First-principles data

Q: What does LDA give for Tl₃ScF₆ in #225?
A: The theoretical direct band gap is 3.450 eV.

Task: estimate the HSE06@PBE result for PbZnGeSe4 in I-4.
Answer: theoretical direct band gap 1.691 eV

Task: estimate the LDA result for alpha-MoO₃.
Answer: theoretical direct band gap 2.567 eV
In experiments on MoO3 (orthorhombic alpha-MoO3, Pnma), the smallest direct gap is 3.2 eV (nanostructure, diffuse reflectance spectroscopy).

Q: What does HSE06@PBE give for CdMgS2 in P-6m2?
A: The theoretical direct band gap is 2.213 eV.

Q: What does HSE06 give for Pb₃ZrTi₂O₉ in #65?
A: The theoretical direct band gap is 3.368 eV.

Task: estimate the HSE06@PBE result for Ga₅AlP₄As₂ in #156 (ε_[112̄0] = +1.6%, uniaxial).
Answer: theoretical direct band gap 1.420 eV

Q: What does HSE06@PBE give for ordered Sn₀.₇₅Ge₀.₂₅O₂ in #47 (-0.5% equibiaxial strain in (001))?
A: The theoretical direct band gap is 2.654 eV.

Task: estimate the HSE06@PBE result for Ta₂O₅ in #25 (ε_[010] = +3%, uniaxial).
Answer: theoretical direct band gap 4.424 eV
As measured, unstrained Ta2O5 (Amm2) has a band gap of 4.0 eV (powder, diffuse reflectance).